compound, symmetry, case, theory, computed bandgap [eV], experiment
FeSnH, Pmma, -, HSE06, 0.00, -
Pb3SnHgS5, R3m, -, GW (G₀W₀@r²SCAN), 0.75, -
MoAs2, Cmc21, -1% (001) biaxial strain, r2SCAN, 0.00, "unstrained MoAs2 (C2/m): band gap 0 eV (a metal, no gap)"
Ba2SiSe2S2, P21/m, -, r²SCAN50, 5.98, -
InAu2Co2Sb, P-6m2, -, LDA, 0.00, -
MoHf4, R-3m, -, LAK, 0.00, -
Pb2Sn2HgS5, Cm, "+1.5% biaxial strain in the (001) plane, other dimensions held", HSEsol, 0.96, -
Ti4Pb2O9F2, C2/m, "+2% biaxial strain in (010), no Poisson relaxation", GLLB-SC, 4.12, "unstrained Ti4Pb2O9F2 (C2/m): optical gap 3.0 eV (at an unstated temperature, by diffuse reflectance spectroscopy)"